Calculated properties

* cubic europium(II) fluoride: revPBE+D3 volume 17 Å³ per atom [observed: volume 16.23 Å³/atom (diffraction)]
* Cs2KMnF6 (space group Fm-3m): DFT-r2SCAN volume 18 Å³ per atom
* celestite (strontium sulfate): DFT-PBE volume 13 Å³ per atom [observed: volume 12.78 Å³/atom (diffraction)]
* alpha-K₂Hg₃Sn₂S₈: DFT-HSE06 volume 29 Å³ per atom [observed: volume 27.20 Å³/atom (293 K, diffraction)]
* mullite-type Bi₂Ga₄O₉: optB86b-vdW volume 13 Å³ per atom [observed: volume 13.00 Å³/atom (diffraction)]
* NdAlGe (space group I41md): MS2 volume 22 Å³ per atom
* YAl2 (space group Fd-3m): BLYP volume 21 Å³ per atom
* uranium trisilicide (space group Pm3̄m): r2SCAN-L volume 16 Å³ per atom [observed: volume 16.44 Å³/atom (diffraction)]
* tetragonal spinel lithium zinc niobate (space group P4₃22): DFT-r2SCAN volume 11 Å³ per atom [observed: volume 11.09 Å³/atom (diffraction)]
* perite PbBiO₂Cl: rev-vdW-DF2 volume 20 Å³ per atom [observed: volume 19.49 Å³/atom (diffraction)]
* zirconium triiodide (space group Pmmn): r2SCAN0 volume 42 Å³ per atom [observed: ZrI3 (P63/mcm): volume 37.78 Å³/atom (diffraction)]
* D03 Fe3Ga (space group Fm-3m): BLYP volume 13 Å³ per atom [observed: Fe3Ga (Pm-3m): volume 12.45 Å³/atom (diffraction)]
* trigonal strontium digermanide: PBE0 volume 25 Å³ per atom [observed: volume 25.11 Å³/atom (diffraction)]
* rutile-type ruthenium(IV) oxide: PBE+D3 volume 10 Å³ per atom [observed: volume 10.46 Å³/atom (diffraction)]
* Sr-åkermanite (Sr2MgSi2O7) (space group P-421m): PBE0 volume 14 Å³ per atom [observed: volume 13.81 Å³/atom (293 K, diffraction)]
* lanthanum oxytelluride (space group I4/mmm): BEEF-vdW volume 23 Å³ per atom [observed: volume 22.26 Å³/atom (diffraction)]